Simulation summary

Ga₃TiO₆ (P2₁/m, #11)
functional: r2SCAN+U
total magnetic moment per atom: 0.00 μB/atom

NiBSb₂ (Cmcm, #63)
functional: r2SCAN+rVV10
density ρ: 7.30 g/cm³
E_hull (compound itself excluded from the hull): 403 meV per atom
atomisation energy per atom: 3.95 eV atom⁻¹
total DOS at the Fermi energy: 0.43 per eV per atom

ThZrNbSb (P2₁/m, #11)
functional: r²SCAN
ΔHf: -0.47 eV atom⁻¹

MgPtSn₂ (C2, #5)
functional: r²SCAN
average volume per atom: 22.1 A^3/atom

VPd₅ (P4/nmm, #129)
functional: r²SCAN
computed VBM–CBM gap: 0.00 eV

Al₃C (P3, #143)
functional: r²SCAN
average volume per atom: 13.7 A^3/atom

Ga₂SiS₅ (I4̄2d, #122)
functional: r2SCAN+rVV10
total magnetic moment per atom: 0.00 μB/atom

TaS3 (P21/m)
functional: r2SCAN+rVV10
average volume per atom: 18.7 A^3/atom
expt.: TaS3 (C2/m): volume 19.46 Å³/atom (293 K, diffraction)